Calculated properties

Calculations on orthorhombic intermetallic LaYGaSn [Amm2] with HSE06 hybrid DFT (remark: without LO-TO splitting) yield an ω_max(Γ) of 177 cm-1.
With SevenNet-l3i5 (machine-learned potential), we obtain for cubic intermetallic FeIr7 [Fm-3m] (remark: not the ground state; without LO-TO splitting) an ω_max(Γ) of 186 cm-1.
Calculations on Co2AlSi [Fm-3m] with HISS (remark: without LO-TO splitting) yield an ω_max(Γ) of 381 cm-1.
With HSE06 hybrid DFT, we obtain for cubic barium strontium oxide (BaSr3O4) [Pm-3m] (remark: without LO-TO splitting) an ω_max(Γ) of 303 cm-1.
Calculations on LaScTa2O8 [C2] (on the lattice of LaLuTa2O8) with HSE06 hybrid DFT (remark: without LO-TO splitting) yield an ω_max(Γ) of 791 cm-1.
Calculations on trigonal sodium strontium indium fluoride (NaSrInF6) [P312] (at 7.5 GPa) with r2SCAN meta-GGA (remark: without LO-TO splitting) yield an ω_max(Γ) of 541 cm-1.
Calculations on Sb3Al2N5 [I-4m2] (on the lattice of In3Al2N5) with HSE06 hybrid DFT (remark: without LO-TO splitting) yield an ω_max(Γ) of 751 cm-1.
With DFT-LDA, we obtain for rhombohedral magnesium selenide (MgSe2) [R-3m] (+3.6% biaxial strain in the (0001) plane) (remark: without LO-TO splitting) an ω_max(Γ) of 271 cm-1.
Calculations on cubic magnesium mercury telluride (Mg3HgTe4) [P-43m] (+1.5% uniaxial strain along [001]) with r2SCAN meta-GGA (remark: without LO-TO splitting) yield an ω_max(Γ) of 268 cm-1.
With BEEF-vdW, we obtain for SC16 GaAs (+3% uniaxial strain along [001]) (remark: without LO-TO splitting) an ω_max(Γ) of 233 cm-1. In experiments on unstrained GaAs (F-43m), the highest zone-centre phonon is 268.2 cm⁻¹ (far-infrared ellipsometry).
With EAM (force field), we obtain for TaMo7 [P4/mmm] (remark: without LO-TO splitting) an ω_max(Γ) of 278 cm-1.
Calculations on orthorhombic Ga3AlBSb5 [Imm2] with r2SCAN meta-GGA (remark: without LO-TO splitting) yield an ω_max(Γ) of 493 cm-1.